Computed values

| compound | space group | system | method | remark | result | experimental value |
|---|---|---|---|---|---|---|
| BaAu3Ag2 | P6/mmm | - | DFT-HSE06 | - | density of states within about 0.2 eV of the Fermi energy 0.414 states/eV per atom | - |
| chromium monogermanide | P2_13 | +1.5% biaxial strain in the (001) plane | rev-vdW-DF2+SOC | - | density of states within about 0.2 eV of the Fermi energy 1.010 states/eV per atom; largest on-site spin moment 1.062 μ_B; maximum absolute local orbital moment 0.004 μ_B | - |
| TiTaSi4 | Amm2 | - | LAK | - | density of states within about 0.2 eV of the Fermi energy 0.412 states/eV per atom | - |
| ZnCu3V2 | P4/mmm | - | DFT-HSE06 | - | density of states within about 0.2 eV of the Fermi energy 0.590 states/eV per atom | - |
| InAlTe2 | R-3m | - | DFT-HSE06 | - | density of states within about 0.2 eV of the Fermi energy 0.198 states/eV per atom; average electron speed at the Fermi level 7.848 10⁵ m/s | - |
| MoSnS4 | Cm | +4.5% biaxial strain in the (100) plane | rVV10 | - | density of states within about 0.2 eV of the Fermi energy 0.393 states/eV per atom; E_strain 26.53 meV per atom; half-trace of the in-plane stress tensor (compression negative) 3.954 GPa | - |
| AlNi2 | Cmc2_1 | at 10 GPa | optB86b-vdW | - | density of states within about 0.2 eV of the Fermi energy 0.702 states/eV per atom | - |
| VWTa2C4 | Pmm2 | - | WC | - | density of states within about 0.2 eV of the Fermi energy 0.774 states/eV per atom | - |
| NbZrP | I4/mmm | - | optB88-vdW | - | density of states within about 0.2 eV of the Fermi energy 0.545 states/eV per atom | - |
| HfSeTe | P3m1 | at 6 GPa | sX-LDA | - | density of states within about 0.2 eV of the Fermi energy 0.227 states/eV per atom | - |
| AlPd2Ta | P4/mmm | +1% biaxial strain in the (001) plane | MS2 | - | density of states within about 0.2 eV of the Fermi energy 0.626 states/eV per atom; average electron speed at the Fermi level 5.275 10⁵ m/s | - |
| SnAgMg6 | P4/mmm | - | rMS-RPBEl | doubtful | density of states within about 0.2 eV of the Fermi energy 0.354 states/eV per atom | - |
| W2TaC2 | Immm | - | OFR2 | - | density of states within about 0.2 eV of the Fermi energy 0.347 states/eV per atom | - |
| MgTi2Au3 | P4/mmm | - | DFT-PBEsol | - | density of states within about 0.2 eV of the Fermi energy 0.953 states/eV per atom; spin polarisation in the vicinity of the Fermi level -0.25 %; largest on-site spin moment 0.416 μ_B | - |
| ZnAuZr2 | P4/mmm | - | AM05 | - | density of states within about 0.2 eV of the Fermi energy 0.982 states/eV per atom; average electron speed at the Fermi level 3.685 10⁵ m/s | - |
| Ge2Si3C3 | P3m1 | +1.5% shear strain between [11-20] and [1-100] | DFT (LDA) | - | density of states within about 0.2 eV of the Fermi energy 0.238 states/eV per atom; E_strain 1.200 meV per atom; τ_shear 1.931 GPa | - |
| TiMoSi | P4/nmm | - | DFT-r2SCAN | - | density of states within about 0.2 eV of the Fermi energy 0.623 states/eV per atom | - |
| InZn2MgCa | I-4m2 | on the lattice of CaMgZn2Al | SG4 | - | density of states within about 0.2 eV of the Fermi energy 0.459 states/eV per atom | - |
| La4PAsSb2 | P2/m | -0.5% uniaxial strain along [001] | DFT-r2SCAN | - | density of states within about 0.2 eV of the Fermi energy 0.070 states/eV per atom; E_strain 0.206 meV per atom; stress along the uniaxial loading direction (positive for tension) -0.410 GPa | - |
| MoNbSi4 | C2/m | at 6 GPa | optB88-vdW | - | density of states within about 0.2 eV of the Fermi energy 0.271 states/eV per atom | - |
| Al2Ni | P-62m | on the lattice of IrAl2 | MS-B86bl | - | density of states within about 0.2 eV of the Fermi energy 0.383 states/eV per atom | - |
| AuBa2Sb | P4/mmm | - | DFT-r2SCAN | - | density of states within about 0.2 eV of the Fermi energy 0.304 states/eV per atom; average electron speed at the Fermi level 5.214 10⁵ m/s; intraband plasma frequency ωp (isotropic average) 2.647 eV; ħω_p,ab 1.629 eV; Drude plasma frequency for light polarized along c 3.964 eV; directionally averaged resistivity–mean free path product 41.94 10⁻¹⁶ Ω m² | - |
| Al3NiIr2Ti3 | P-62m | - | optB88-vdW | - | density of states within about 0.2 eV of the Fermi energy 0.347 states/eV per atom | - |
| GaTa2C MAX phase | - | -1.2% uniaxial strain along [1-100] | r2SCAN+SOC | - | density of states within about 0.2 eV of the Fermi energy 0.376 states/eV per atom; E_strain 1.616 meV per atom; stress along the uniaxial loading direction (positive for tension) -3.151 GPa | - |
| Sc2GeS | R-3m | - | SCAN | - | density of states within about 0.2 eV of the Fermi energy 0.260 states/eV per atom; average electron speed at the Fermi level 4.931 10⁵ m/s | - |
| Cr3Sr2As2O2 | I-4m2 | -2% biaxial strain in the (001) plane | DFT-HSE06 | - | density of states within about 0.2 eV of the Fermi energy 0.251 states/eV per atom; spin polarisation in the vicinity of the Fermi level 32.59 %; largest on-site spin moment 3.601 μ_B; E_strain 8.134 meV per atom; half-trace of the in-plane stress tensor (compression negative) -3.584 GPa | unstrained Cr3Sr2As2O2 (I4/mmm): ordered moment = 3.1 μB (for Cr, 4 K, neutron powder diffraction) |
| Rh4Pt3Ir | R-3m | at 3 GPa | HSE03 | - | density of states within about 0.2 eV of the Fermi energy 1.238 states/eV per atom | - |
| ZrTe2 | P63mc | on the lattice of TiTe2 | rVV10+SOC | - | density of states within about 0.2 eV of the Fermi energy 0.406 states/eV per atom | - |
| Y2Ni2Si | Immm | - | DFT-r2SCAN | - | density of states within about 0.2 eV of the Fermi energy 0.663 states/eV per atom; intraband plasma frequency ωp (isotropic average) 3.861 eV; directionally averaged resistivity–mean free path product 13.47 10⁻¹⁶ Ω m² | - |
| AuNbTi | P4/nmm | at 8 GPa | SCAN+rVV10 | - | density of states within about 0.2 eV of the Fermi energy 0.805 states/eV per atom | - |
| Ni3Ba | R-3m | +2% uniaxial strain along [0001] | r2SCAN+rVV10 | - | density of states within about 0.2 eV of the Fermi energy 0.818 states/eV per atom; average electron speed at the Fermi level 3.158 10⁵ m/s; E_strain 3.032 meV per atom; stress along the uniaxial loading direction (positive for tension) 2.522 GPa | - |
| Zr4In3 | P6/mmm | - | DFT-HSE06 | - | density of states within about 0.2 eV of the Fermi energy 0.331 states/eV per atom; Voigt–Reuss–Hill shear modulus 77.91 GPa; Hill Young's modulus EH 187.3 GPa; C11 215.9 GPa; C12 51.10 GPa; C13 52.45 GPa | - |